As measured, YMnO3 (P63cm) has a volume of 12.49 Å³/atom (diffraction). When paraelectric hexagonal YMnO3 (P63/mmc, no. 194) is calculated with r2SCAN meta-GGA, the mean atomic volume is 12.4 Å³ per atom.

When monoclinic Na5PuO6 (sodium plutonium oxide) (C2/m, no. 12) is calculated with r2SCAN meta-GGA, the mass density is 4.95 g/cc, the decomposition energy ΔEd (compound minus competing phases) is -79 meV/atom and the cohesive energy per atom is 4.30 eV/atom.